First-principles data

crystal  space group  system  expt.  method  remark  result
K2CoTe3O12  R-3m  -  -  r²SCAN+U  -  atomic volume 13.7 Å³ per atom
Cu6AuO8  Immm, orthorhombic  (010) surface  -  r²SCAN  -  E_surf 0.94 J/m2
CsHf3B9  P-3m1, trigonal  -  -  r²SCAN  -  atomic volume 17.9 Å³ per atom
CaN9  P-1, triclinic  -  -  r²SCAN  with most of the surface rearranged  percentage of total facet area from the dominant form in the equilibrium morphology 44 %; energy of formation of a 5 nm nanocrystal -0.136 eV atom⁻¹
MgAlHf2N4  P4/mmm, tetragonal  (110) surface  -  r²SCAN  -  E_surf 1.86 J/m2
bixbyite La2O3  -  -  density 5.898 g/cm³ (cubic); La2O3 (P-3m1): cohesive energy 7.03 eV per atom (with the zero-point motion left in, extrapolated to 0 K, from enthalpies of formation and atomisation)  r²SCAN  -  calculated density 5.87 g/cm^3; energy above the convex hull of competing phases -443 meV/atom; cohesive energy 6.96 eV atom⁻¹
Mg2P7Br  P-31m  -  -  r²SCAN  -  electronic part of the relative permittivity at the r²SCAN level 4.16
K6FeW2O12  C2/m  -  -  r²SCAN+U  -  largest atom-resolved magnetic moment 1.44 Bohr magnetons; magnetisation μ0M 0.00 T; ferromagnetic stabilization energy relative to the lowest competing magnetic order -2 meV per magnetic atom